We ran DFT-r2SCAN on neodymium hexaboride(110) in Pm3̄m (slab thickness = 8.7 Å) and found that its theoretical band gap is 0.00 eV.
When Cd₂Hg₃ZnSe₃Te₃ in Cm is calculated with AM05, the theoretical band gap is 0.00 eV.
We ran DFT-r2SCAN on Au₂CuSn₃ in P3̄m1 and found that its theoretical band gap is 0.00 eV.
We ran AM05 on ilmenite sodium antimonate and found that its theoretical band gap is 2.98 eV. Experimentally, it has a band gap of 3.6 eV (ilmenite).
When HfSnO₄(100) in Cmmm (slab thickness = 13.6 Å) is calculated with DFT (LDA), the theoretical band gap is 1.41 eV.
We ran vdW-DF on NaCl-type magnesium selenide(110) (slab thickness = 5.8 Å) and found that its theoretical band gap is 0.00 eV. Experiment gives bulk MgSe (zinc blende, F-43m) a band gap of 4.05 eV (300 K).
We ran PBE0 on BaPbTi2O6 in P4mm and found that its theoretical band gap is 3.86 eV.
When ordered In₀.₇₅Al₀.₂₅P(010) in Cm (slab thickness = 4.1 Å) is calculated with HSE06@PBE, the theoretical band gap is 2.60 eV. Measurements on In0.75Al0.25P (alloy, P63mc) find a band gap of 2.05 eV (nanostructure, 300 K, cathodoluminescence).
We ran DFT-PBE on a (001) slab of indium (thickness ≈ 13 Å, Zn substituted for the outermost In) and found that its theoretical band gap is 0.00 eV.
We ran DFT (LDA) on arsenic trisulfide in P1̄ and found that its theoretical band gap is 1.38 eV. Measurements on As2S3 (amorphous) find an optical gap of 2.39 eV (298 K, approximate).
We ran rVV10 on beta-magnesium chloride and found that its theoretical band gap is 5.35 eV. As measured, MgCl2 (R-3m) has a band gap of 9.2 eV.
We ran PBE0@PBE on the (100) surface of Cs3BrI2 in Cmmm (12.6 Å film) and found that its theoretical band gap is 5.05 eV.
We ran DFT-r2SCAN on ordered BaI₁.₇₅Cl₀.₂₅ in Pm and found that its theoretical band gap is 3.72 eV.
When Ta₂NbAsO₁₀ in Amm2 is calculated with DFT-PBEsol, the theoretical band gap is 3.05 eV.
When an ultrathin sheet of Hf₂TiSnS₈ is calculated with HSEsol, the theoretical band gap is 1.40 eV.
When an ultrathin sheet of alpha-germanium selenide in Pnma (N = 2 layers) is calculated with HSE06@PBE, the theoretical band gap is 1.51 eV. In experiments on GeSe (Pnma), the band gap is 1.26 eV (nanostructure, 4 layers, diffuse reflectance).
We ran HSE06+D3(BJ)-ATM on InGaAsBi in R3m and found that its theoretical band gap is 0.00 eV.
We ran DFT-r2SCAN on IrPd₂NiGe₂ in P2₁/m and found that its theoretical band gap is 0.00 eV.
When ordered PbS₀.₈Te₀.₂(100) in C2/m (slab thickness = 12.4 Å) is calculated with DFT-PBE, the theoretical band gap is 0.81 eV.
We ran DFT-HSE06 on cubic rubidium hexabromostannate(111) (slab thickness = 19.1 Å) and found that its theoretical band gap is 2.47 eV.
When ordered In₀.₅Al₀.₅P(100) in P4̄m2 (slab thickness = 18.0 Å) is calculated with HSE06@PBE, the theoretical band gap is 1.76 eV. In experiments on In0.5Al0.5P (alloy, F-43m), the smallest direct gap is 2.61 eV (film, 6e+17 carriers per cm³, p-type cladding layer in laser structure, photoreflectance).
We ran DFT-r2SCAN on SnGeSb4Te8 in P2/m and found that its theoretical band gap is 0.29 eV.
We ran HSE06@PBE on ordered Ga₀.₅Al₀.₅N(112̄0) in P3m1 (slab thickness = 4.7 Å) and found that its theoretical band gap is 2.85 eV.
We ran DFT-PBE on rhombohedral molybdenum diboride(112̄0) (slab thickness = 6.0 Å) and found that its theoretical band gap is 0.00 eV. Measurements on bulk MoB2 (hexagonal, P6/mmm) find a band gap of 0 eV (metallic, no gap).